First-principles data

LaNi2P2 [I4/mmm]; PET-OMAD-S (machine-learned potential) (remark: without LO-TO splitting); maximum zone-center phonon frequency (no LO-TO splitting) 307 cm^-1
IrSn [Pnma], on the lattice of IrGe; DFT-PBEsol; DOS within ~0.4 eV of EF 0.499 states/eV per atom; maximum zone-centre phonon frequency ω_max of the modelled cell 283.9 cm^-1
Ba2N2Cl [C2/c]; DFT-r2SCAN; formation energy per atom -1.4 eV atom⁻¹
Cs2PbZn2Se4 [C2/m], on the lattice of Cs2PbZn2S4; DFT-r2SCAN; static relative permittivity 14
AuCa [Cmcm]; DFT (LDA); DOS within ~0.2 eV of EF 0.553 states/eV per atom
YTl2BiSe4 [P2/m]; SevenNet-0 (machine-learned potential); θD from elastic constants 152.9 K
CaYCu4 [F-43m]; DFT-HSE06; computed band-gap energy 0.0 eV
strontium aluminate (SrAl2O4) [C2]; MS0; mean atomic volume 14 Å^3/atom [observed: SrAl2O4 (P21): volume 13.71 Å³/atom (diffraction)]
ZnGePAs [R3m], at 2 GPa; OFR2; mean atomic volume 21 Å^3/atom
ordered In0.5Al0.5Cl3 [C2], +1% biaxial strain in the (001) plane, other dimensions held; BEEF-vdW; computed band-gap energy 3.5 eV
ZrPt2S2Te4 [P3m1]; rVV10; formation energy per atom -0.5 eV atom⁻¹
magnesium telluride (MgTe) [R3m]; DFT-r2SCAN; mass per unit volume 3.740 g cm⁻³; average nearest-neighbour interatomic distance 2.797 Å; a 4.572 Å; cell length c 33.54 Å; shortest distance between magnesium and a neighbouring atom 2.795 Å [observed: MgTe (wurtzite, P63mc): density 3.86 g/cm³ (calculated (X-ray) density)]
Ga6As5Sb [Pmm2]; PET-OMat-S+D3(BJ) (machine-learned potential); G_VRH 37.21 GPa; E_VRH 93.24 GPa; Voigt-Reuss-Hill Poisson ratio ν_VRH 0.253; Vickers hardness HV from an empirical formula 5.619 GPa; longitudinal sound speed in the polycrystalline material 4.606 km s⁻¹; transverse sound velocity vt of the polycrystalline aggregate 2.649 km s⁻¹
Au3CoNi2O6 [C2/m]; r2SCAN+rVV10 (remark: not the ground state; doubtful: the cell and its end members may not have kept one structure); excess enthalpy over a mechanical mixture of R-3m AuCoO2 and R-3m AuNiO2 -2.052 meV atom⁻¹
Ga2SbBi [P-4m2]; DFT-r2SCAN; average nearest-neighbour interatomic distance 2.689 Å; a 4.411 Å; cell length c 6.247 Å; mean distance d_avg of the 4 nearest atoms from the Ga site 2.703 Å
NaSnH [P21/m]; PET-MAD-S 1.6 (machine-learned potential); mean atomic volume 22 Å^3/atom